DFT results

HSE06 gives As substituting for Bi (site 1 of 2) in BiO2 [Pnna] (1 in 16) a calculated widest gap near the Fermi level of 2.005 eV and a calculated gap between filled and empty levels of 2.005 eV. As measured, undoped BiO2 (C2/c) has a band gap of 2.0 eV (powder).
HSE06 gives Rb substituting for Cs in Cs2HgF4 [I4/mmm] (25% Rb) a calculated widest gap near the Fermi level of 3.762 eV and a calculated gap between filled and empty levels of 3.762 eV.
HSE06 gives Cd4STe3 [Pmm2] a calculated widest gap near the Fermi level of 1.313 eV and a calculated gap between filled and empty levels of 1.313 eV.
DD-RSH-CAM gives a neutral vacancy on the sulfur sublattice (V_S) (site 3 of 7) in ZrHf3S7Se [P3m1] (supercell of 36 atoms) (remark: doubtful) a calculated widest gap near the Fermi level of 0.936 eV, a net spin moment of the cell of 0.500 μB and a largest spin moment on one atom of 0.097 μB.
HSE06 predicts that a neutral vacancy on the barium sublattice (V_Ba) (14-fold site) in InBa3Se4Cl [I4/mcm] (supercell of 36 atoms) has a calculated widest gap near the Fermi level of 2.898 eV, a net spin moment of the cell of 2 μB and a largest spin moment on one atom of 0.127 μB.
HSE06 predicts that a neutral phosphorus-on-gallium antisite defect (P_Ga) (site 7 of 8) in Ga4PAs3 [P3m1] (supercell of 48 atoms) has a calculated widest gap near the Fermi level of 0.416 eV, a calculated gap between filled and empty levels of 0.410 eV, a net spin moment of the cell of 0.000 μB and a largest spin moment on one atom of 0.000 μB. Experimentally, Ga4PAs3 (alloy, F-43m) has a band gap of 1.72 eV (film, photoluminescence).
HSE06 gives Ag2NaPS4 [I-42m] a calculated widest gap near the Fermi level of 2.748 eV and a calculated gap between filled and empty levels of 2.748 eV.
r2SCAN+rVV10 gives lead incorporated on the phosphorus sublattice (Pb_P) (site 5 of 7) in Ag3P11 [Cm] (1 out of 22) a calculated widest gap near the Fermi level of 0.793 eV and a calculated gap between filled and empty levels of 0.000 eV.
PBEsol gives LaVO4 [P21/c] a calculated widest gap near the Fermi level of 3.534 eV and a calculated gap between filled and empty levels of 3.534 eV. Experiment gives it a band gap of 3.5 eV (monoclinic monazite, powder).
r2SCAN0 predicts that chalcopyrite AGSe has a calculated widest gap near the Fermi level of 2.278 eV and a calculated gap between filled and empty levels of 2.278 eV. As measured, it has a band gap of 1.8 eV (chalcopyrite, 298 K, direct).
HSE12 gives a neutral Br vacancy (site 1 of 2) in Cs2ReFBr5 [I4mm] (36-atom cell) (remark: not the ground state; doubtful) a calculated widest gap near the Fermi level of 2.011 eV.
r2SCAN+rVV10 gives selenium incorporated on the chlorine sublattice (Se_Cl) (site 1 of 2) in AuCs4HCl2 [P2/m] (1 out of 8) a calculated widest gap near the Fermi level of 2.366 eV and a calculated gap between filled and empty levels of 0.189 eV.